Benchmark for Cs3AlGe2O7 (C2/c)

Volume. Calculations give 19.74 Å³/atom with r2SCAN meta-GGA and 19.21 Å³/atom with r²SCAN+rVV10. Experiment gives 19.47 Å³/atom (diffraction).